DFT results

GGA-PBEsol gives Ca$_2$MgPAs (Cmc2$_1$) a speed of sound (shear waves, polycrystal) of 3.307 km s⁻¹ and a Debye temperature (elastic) of 378.6 K.

r²SCANh+SOC predicts that Hf$_2$CN$_4$ (P$\bar{3}$m1) has a volume per atom of 12.2 Å^3/atom.

rVV10 gives HfW$_3$Se$_7$Te (P3m1) a heat of formation of -0.51 eV/atom.

GGA-PBEsol predicts that PbGe$_4$C (I$\bar{4}$m2) (at 3 GPa) has a volume per atom of 20.4 Å^3/atom.

optB88-vdW predicts that YNi$_4$Ge (Cmmm) has a mean density of states in a window of roughly ±0.2 eV centred on E$_F$ of 0.641 states/eV per atom.

PBEsol+U predicts that PbP$_2$O$_6$ (C2/m) has a computed energy gap of 3.81 eV.

r²SCAN+D3(BJ) gives Sb$_2$Se$_2$Te (R3m) an a-axis length of 4.113 angstrom, a lattice parameter c of 29.53 angstrom, a density of 6.092 g/cm³, a mean nearest-neighbour distance of 2.903 angstrom, a d$_{min}$(Te–first shell) of 2.957 angstrom and a distance from Te to its farthest first-shell neighbor of 2.957 angstrom. When it is measured, a = 4.112, c = 29.495 Å (diffraction).

r²SCAN gives Al$_3$P$_2$Sb (P3m1) (-0.8% uniaxial strain along [11-20]) a volume per atom of 23.1 Å^3/atom.

GGA-PBEsol predicts that fluorite-type iron disilicide (+1% biaxial strain in the (111) plane) (remark: without LO-TO splitting) has a highest optical phonon frequency at Γ of 322 1/cm.

r²SCAN gives SrMgAg$_2$ (R$\bar{3}$m) a lowest zone-centre optic mode frequency (negative when imaginary) of 81.09 1/cm, a basal-plane resistivity due to electron-phonon scattering at room temperature of 6.854 μΩ cm, a phonon-limited electrical resistivity ρ$_c$ at room temperature of 20.14 μΩ cm, an electron-phonon coupling constant λ of 0.280 and a conduction-electron mean free path at room temperature of 15.52 nm.

r²SCAN predicts that HgZn$_5$S$_5$Se (P3m1) has a volume per atom of 21.1 Å^3/atom.

PET-MAD-S 1.6 (machine-learned potential) gives RuCuSn (P4/nmm) a bulk modulus K of 144 GPa.